First-principles data

formula & symmetry & method & remark & result & experiment \\
\hline
Al$_{2}$P$_{2}$Sr & P6$_{3}$/mmc, No. 194 & DFT (PBEsol) & - & elastic tensor component C$_{44}$ 41.22 GPa; median energy of optical transitions 3.662 eV; Poisson's ratio (Hill) 0.232; longitudinal acoustic velocity (polycrystalline average) 6.481 km/s; transverse acoustic velocity v$_{T}$ in polycrystalline form 3.829 km/s; elastic-constant Debye temperature T$_{D}$ 448.1 K & - \\
Co3Pt & I4/mmm & MEAM (force field) & - & elastic tensor component C$_{44}$ 92.03 GPa; Poisson's ratio (Hill) 0.334; longitudinal acoustic velocity (polycrystalline average) 5.079 km/s; transverse acoustic velocity v$_{T}$ in polycrystalline form 2.534 km/s; elastic-constant Debye temperature T$_{D}$ 364.4 K & - \\
In4Te2SeS & R3m & PET-OMat-S+D3(BJ) (machine-learned potential) & - & elastic tensor component C$_{44}$ 11.81 GPa; Poisson's ratio (Hill) 0.275 & - \\
FeS & P$\bar{6}$m2, No. 187 & DFT (r2SCAN) & not the ground state; doubtful & elastic tensor component C$_{44}$ 26.16 GPa; Poisson's ratio (Hill) 0.308; longitudinal acoustic velocity (polycrystalline average) 5.620 km/s; transverse acoustic velocity v$_{T}$ in polycrystalline form 2.959 km/s; elastic-constant Debye temperature T$_{D}$ 397.6 K & FeS (tetragonal anti-PbO type, P4/nmm): Debye temperature = 257 K (single crystal, calorimetric, relaxation calorimetry) \\